Computed values

| Crystal | Space group | Case | Theory | Remark | Result | experiment |
|---|---|---|---|---|---|---|
| tetragonal rutile VO2 | - | (001) slab, 4.2 Å film | r2SCAN | - | E_vac − E_VBM 5.33 eV | - |
| Pb2SSe | #123 | (110) slab, 9.0 Å film | r2SCAN | - | surface energy per unit area 0.30 J/m^2 | - |
| HfTiO4 | C2/m | - | PBEsol | - | enthalpy of formation -3.36 eV per atom | HfTiO4 (orthorhombic alpha-PbO2 type, disordered, Pbcn): formation enthalpy -2034 kJ/mol (powder, 298 K, oxide-melt solution calorimetry with tabulated oxide enthalpies) |
| Mg3Zn5O8 | #156 | V_O (q = 0) (site 7 of 8), 48-atom cell | r2SCAN | - | computed largest gap near EF 1.968 eV; computed highest occupied to lowest unoccupied eigenvalue gap 1.968 eV | - |
| HfTiS2Se2 | #6 | sheet, 1 layer | LDA | doubtful: it includes the strain energy of another functional's geometry | enthalpy of formation -1.39 eV per atom | - |
| MgCdZnO3 | P3m1 | (11-20) surface, 5.0 Å film | PBE | - | mean NN distance 1.954 Å; film thickness (nucleus to nucleus) 3.735 Å; minimum nearest-neighbour distance 1.877 Å | - |
| IrCo | C2/m | (001) surface, 12.9 Å film | PBEsol | - | computed VBM–CBM gap 0.00 eV | - |
| B6N3AsP2 | #157 | - | AM05 | doubtful: the gap is so narrow that the bands may be inverted | orientationally averaged effective hole mass (harmonic average) 0.330 m0 | - |